DFT results

With r²SCANh, we obtain for hexagonal zinc telluride (space group P63mc, hexagonal) a computed E_gap of 2.53 eV. When ZnTe (F-43m) is measured, the band gap is 2.26 eV (298 K). With PBE, we obtain for tetragonal nickel monosulfide (space group P42/m, tetragonal) (remark: doubtful) an electronic DOS in a window of about ±0.4 eV centered on the Fermi energy of 0.409 states/eV per atom. With MACE-MPA-0 (machine-learned potential), we obtain for monoclinic Ga5AlP5As (space group Cm, monoclinic) a bulk modulus of 73 GPa. Calculations on orthorhombic YSc2InN4 (space group Pmm2, orthorhombic) (+1.6% biaxial strain in the (001) plane) with MS2 yield a computed E_gap of 1.05 eV. With PBEsol, we obtain for rhombohedral Zn2SnGeO6 (space group R3, rhombohedral) (+1.6% biaxial strain in the (10-10) plane, other dimensions held) a strain-induced change in total energy of 6.644 meV/atom and an average in-plane stress (tensile positive) of 6.544 GPa. Calculations on rhombohedral ordered Sc0.5In0.5N (space group R-3m, rhombohedral) (-2.25% uniaxial strain along [0001]) with PBEsol yield a cell length a of 3.264 Å, a c lattice constant of 15.20 Å, a ρ of 6.668 g/cm3, a mean NN distance of 2.253 Å, a shortest N–neighbor distance in the first coordination shell of 2.234 Å and a maximum distance from N to its first-shell neighbors of 2.310 Å. With PBE, we obtain for tetragonal Pb2HfRuO6 (space group I4/m, tetragonal) (+2.4% biaxial strain in the (110) plane) an electronic DOS in a window of about ±0.2 eV centered on the Fermi energy of 0.291 states/eV per atom, a DOS spin polarization near E_F of -97.50 % and a highest spin moment of any atom of 1.032 Bohr magnetons. With PBEsol, we obtain for cubic CoPt (space group Pm-3m, cubic) an E_form of 0.12 eV/atom. Experiment gives CoPt (P4/mmm) a formation enthalpy of -25 kJ/mol, or -0.13 eV/atom (thermochemical compilation).